{"compound": "rhombohedral NiAu", "space_group": "R-3m, no. 166", "method": "DFT (PBEsol)", "D(E) averaged from about 0.4 eV below to about 0.4 eV above EF [states/eV per atom]": 1.325, "spin polarization P close to the Fermi level [%]": -44.70, "highest Gamma-point phonon wavenumber of the calculated cell [cm⁻¹]": 249.1, "largest local magnetic moment (spin contribution) [μB]": 0.414}
{"compound": "cubic ZrRuNiZn", "space_group": "F-43m, no. 216", "method": "optB88-vdW", "D(E) averaged from about 0.2 eV below to about 0.2 eV above EF [states/eV per atom]": 0.340, "average vF [10⁵ m/s]": 3.497}
{"compound": "ilmenite-type ZnSiO3", "space_group": "R-3", "method": "LAK", "cell volume per atom [Å³ per atom]": 9.2, "experiment": "ZnSiO3 (C2/c): volume = 11.05 Å³/atom (diffraction)"}
{"compound": "hexagonal Ti4GePN2", "space_group": "P-6m2, no. 187", "system": "lattice parameters set to V4GePN2 values", "method": "WC", "D(E) averaged from about 0.2 eV below to about 0.2 eV above EF [states/eV per atom]": 0.383}
{"compound": "monoclinic WAlO4", "space_group": "C2/m, no. 12", "method": "HSE06 hybrid DFT", "calculated direct gap Eg,dir [eV]": 2.403}
{"compound": "trigonal CaZn2N2", "space_group": "P-3m1, no. 164", "method": "DFT (PBEsol)", "calculated direct gap Eg,dir [eV]": 0.796, "experiment": "band gap = 1.9 eV (crystalline CaZn2N2, powder, 300 K, optical absorption)"}
{"compound": "tetragonal SnGe2SiSe8", "space_group": "P-4, no. 81", "method": "DFT (PBEsol)", "static relative permittivity": 11.7}
{"compound": "beta-cristobalite-type GeO2", "space_group": "I-42d, no. 122", "method": "GW (G0W0@r²SCAN)", "calculated direct gap Eg,dir [eV]": 7.150, "experiment": "GeO2 (rutile, P42/mnm): band gap = 4.68 eV (10 K, optical absorption)"}
{"compound": "monoclinic SrCaPb2TeSe3", "space_group": "Pm, no. 6", "method": "r2SCAN meta-GGA", "formation energy [eV per atom]": -1.40}
{"compound": "tetragonal LaSc2Zn", "space_group": "P4/mmm, no. 123", "method": "r2SCAN meta-GGA", "formation energy [eV per atom]": -0.16}
{"compound": "tetragonal HfZr4Zn3", "space_group": "P4/mmm, no. 123", "method": "DFT (PBEsol)", "lowest zone-centre optic mode frequency (negative when imaginary) [cm⁻¹]": 57.35, "ab-plane electron-phonon resistivity at 300 K [μΩ-cm]": 39.45, "c-axis resistivity due to electron-phonon scattering at 300 K [μΩ-cm]": 65.05, "dimensionless electron–phonon coupling λel-ph": 0.395, "electron mean free path at 300 K [nm]": 4.408}
{"compound": "MgO", "space_group": "Fm-3m", "system": "+4.5% shear strain between [001] and [110]", "method": "DFT (PBEsol)", "remark": "without LO-TO splitting", "highest-frequency Γ mode without LO–TO splitting [cm⁻¹]": 389, "experiment": "unstrained MgO (rocksalt, Fm-3m): highest zone-centre phonon = 396 cm⁻¹ (single crystal, 300 K, infrared spectroscopic ellipsometry)"}
{"compound": "orthorhombic HfW2NbSi4", "space_group": "Pmm2, no. 25", "method": "DFT (PBEsol)", "remark": "without LO-TO splitting", "highest-frequency Γ mode without LO–TO splitting [cm⁻¹]": 411}
{"compound": "monoclinic NbMnTe4", "space_group": "P2/m, no. 10", "method": "r²SCAN+rVV10", "cell volume per atom [Å³ per atom]": 27.7}
{"compound": "ScHf4N4", "space_group": "I4/m", "method": "r2SCAN meta-GGA", "D(E) averaged from about 0.2 eV below to about 0.2 eV above EF [states/eV per atom]": 0.324}
{"compound": "monoclinic MgPb2I6", "space_group": "C2/m, no. 12", "system": "[010] axis strained uniaxially by -3%", "method": "PBEsol+D3(BJ)", "calculated bandgap [eV]": 2.33}
{"compound": "CdGa2Te4", "space_group": "P-42m", "method": "r2SCAN meta-GGA", "calculated direct gap Eg,dir [eV]": 1.011}
{"compound": "trigonal CaCd2O3", "space_group": "P-3m1, no. 164", "method": "DFT-LDA", "formation energy [eV per atom]": -1.95}
{"compound": "chalcopyrite CdGeP2", "space_group": "I-42d", "method": "DD-r²SCANH", "calculated bandgap [eV]": 1.62, "experiment": "band gap = 1.8 eV (0 K)"}
{"compound": "Mg2BiSbO6", "space_group": "R-3", "method": "r2SCAN meta-GGA", "cell volume per atom [Å³ per atom]": 13.2}
{"compound": "rhombohedral VInO2", "space_group": "R-3m, no. 166", "method": "HSE06 hybrid DFT", "spin polarization P close to the Fermi level [%]": -24.75, "largest local magnetic moment (spin contribution) [μB]": 1.670}
{"compound": "rhombohedral CoNi2Al", "space_group": "R-3m, no. 166", "method": "PET-OMat-S (machine-learned potential)", "lowest zone-centre optic mode frequency (negative when imaginary) [cm⁻¹]": 103.9}
{"compound": "tetragonal RhNi2Zn3", "space_group": "P4/mmm, no. 123", "method": "HISS", "lowest zone-centre optic mode frequency (negative when imaginary) [cm⁻¹]": 116.4}
{"compound": "trigonal AlB2N3", "space_group": "P3m1, no. 156", "system": "(11-20) in-plane biaxial strain of +2%, no out-of-plane cell relaxation", "method": "PBE0", "calculated direct gap Eg,dir [eV]": 6.275}